{"formula": "(0001)-oriented beta-trigermanium tetranitride surface", "sg": "P6_3/m", "case": "film 7.7 angstroms in thickness", "xc": "PBEsol", "E_vac − E_VBM [eV]": 5.99}
{"formula": "(11-20)-oriented cesium monoxide surface", "sg": "R-3m", "case": "film 10.7 angstroms in thickness", "xc": "PBE", "E_vac − E_VBM [eV]": 2.11}
{"formula": "Hf4ZrS10", "case": "sheet", "xc": "PBEsol", "E_vac − E_VBM [eV]": 6.31}
{"formula": "(11-20)-oriented Hg2SSe surface", "sg": "P3m1", "case": "film 10.6 angstroms in thickness", "xc": "r2SCAN", "E_vac − E_VBM [eV]": 5.73}
{"formula": "BiSbTe3", "sg": "P2_1/m", "case": "sheet, layer number N = 1", "xc": "HSE06@PBE", "E_vac − E_VBM [eV]": 5.37}
{"formula": "(100)-oriented MgHg2Te3 surface", "sg": "I-4m2", "case": "film 9.2 angstroms in thickness", "xc": "LAK", "E_vac − E_VBM [eV]": 5.31}
{"formula": "aluminium nitride", "case": "(11-20) film, ca. 11 Å thick, outermost aluminum exchanged for scandium", "xc": "PBE", "E_vac − E_VBM [eV]": 3.76}
{"formula": "(001)-oriented Pb3SSe2 surface", "sg": "Immm", "case": "film 19.6 angstroms in thickness", "xc": "PBE", "E_vac − E_VBM [eV]": 4.51}
{"formula": "demicheleite-(I) (bismuth thioiodide)", "case": "(010) face, film 4.2 angstroms in thickness", "xc": "PBEsol", "E_vac − E_VBM [eV]": 6.44, "experiment": "BiSI (Pnma): ionisation energy = 6.1 eV (approximate; BiOI contamination observed on sample surface)"}
{"formula": "In3Ga2P4As", "sg": "R3m", "case": "(11-20) surface, 4.1 Å film", "xc": "PBEsol", "E_vac − E_VBM [eV]": 5.37}
{"formula": "beta-hafnium nitride bromide", "case": "sheet, layer number N = 1", "xc": "PBE+D3(BJ)", "E_vac − E_VBM [eV]": 6.22}
{"formula": "rock-salt RbF", "sg": "Fm-3m", "case": "(001) surface, 16.8 Å film", "xc": "WC", "E_vac − E_VBM [eV]": 5.73}
{"formula": "zirconium oxide", "case": "(010) film, ca. 8 Å thick, outermost zirconium exchanged for tin", "xc": "PBE", "E_vac − E_VBM [eV]": 5.84}
{"formula": "(11-20)-oriented NaBiSSe surface", "sg": "R3m", "case": "film 6.2 angstroms in thickness", "xc": "HSE06@PBE", "E_vac − E_VBM [eV]": 5.18}
{"formula": "Pb3Cd2S3Te2", "sg": "R3m", "case": "(11-20) surface, 6.3 Å film", "xc": "PBEsol", "E_vac − E_VBM [eV]": 4.60}
{"formula": "anatase-type SnO2", "sg": "I41/amd", "case": "(110) surface, 7.1 Å film", "xc": "PBE", "E_vac − E_VBM [eV]": 6.52, "experiment": "SnO2 (rutile, P42/mnm): ionisation energy = 8.5 eV"}